Calculated properties

At the r2SCAN level, BiO8V2Y(100) in I-4m2 (10.8 Å slab) shows a computed minimum vertical band gap of 3.139 eV. In the lab, bulk Bi0.5Y0.5VO4 (alloy, I41/amd) shows a band gap of 2.7 eV (diffuse reflectance onset).

At the r²SCAN+rVV10 level, the Ni_Co defect in Co2PdSc3 in P4/mmm (1 of 8 replaced) shows an electronic density of states near the Fermi level (within about 0.4 eV) of 0.398 states/eV per atom, a spin polarisation near the Fermi level of 37.31 %, a total magnetic moment per cell of 4.382 Bohr magnetons and a largest atomic spin magnetic moment of 1.330 Bohr magnetons.

According to r2SCAN, a (110)-oriented slab of Fe4Ge (with a thickness of about 9 Å) has an electronic density of states near the Fermi level (within about 0.2 eV) of 0.774 states/eV per atom, a spin polarisation near the Fermi level of -59.69 % and a largest atomic spin magnetic moment of 2.992 Bohr magnetons.

According to r²SCAN+D3(BJ)-ATM, the Y_Nb defect in Au2Nb in P6/mmm (1 of 9 replaced) has an electronic density of states near the Fermi level (within about 0.4 eV) of 0.325 states/eV per atom.

At the HSE06 level, AsBaO5Pd in C2/c shows a computed largest gap near EF of 1.669 eV and a computed HOMO-LUMO energy gap ΔEHL of 0.000 eV.

At the PET-OMat-S (machine-learned potential) level, IrIn2 in I4/mcm shows an arithmetic mean of the Voigt and Reuss shear moduli of 41.13 GPa, an aggregate Young's modulus Y (VRH) of 106.7 GPa, an elastic constant C11 of 126.5 GPa, an elastic constant C12 of 78.44 GPa, an elastic constant C13 of 45.66 GPa and an elastic constant C33 of 197.7 GPa.

At the HSE03 level, In2O3 in R-3 shows a computed minimum vertical band gap of 2.556 eV. Experiment gives In2O3 (Ia-3) a band gap of 2.7 eV.

According to PBEsol, GdNi2O4 in I41/a has an a of 5.572 Å and a lattice constant c of 9.516 Å.

At the HSE06 level, GaIn2P2Sb(010) in Imm2 (18.8 Å slab) shows an E_vac − E_CBM of 3.69 eV.

According to HSE06, Fr2NaAsBr6 in Fm-3m has a computed largest gap near EF of 3.298 eV and a computed HOMO-LUMO energy gap ΔEHL of 3.298 eV.

According to TASK, Te3As4 in R-3m (remark: doubtful) has an electronic density of states near the Fermi level (within about 0.4 eV) of 0.159 states/eV per atom.

At the r2SCAN level, the Co_Mn defect in AuLa2MnN in P4/mmm (doped with 16.7% cobalt) (remark: doubtful) shows an a of 5.288 Å, a lattice constant c of 3.834 Å, an average bond length at the dopant site (2 nearest neighbors) of 1.822 Å and a relative change in volume per atom of -1.067 %.